Crystal; Space group; System; Functional; Mean atomic volume [Å^3/atom]; measured
GaAlN2; #166; at p = 12 GPa; PET-OMAD-S (machine-learned potential); 8.5; -
SrBiO2I; Cmcm; -1.5% uniaxial strain along [100]; PET-OMAD-S (machine-learned potential); 22.3; unstrained SrBiO2I (Cmcm): volume = 22.80 Å³/atom (diffraction)
CaNi2Ag; #141; -; PBE; 18.1; -
Hf2GaAl; #65; under biaxial strain of +2% in the (010) plane; PBE; 19.0; -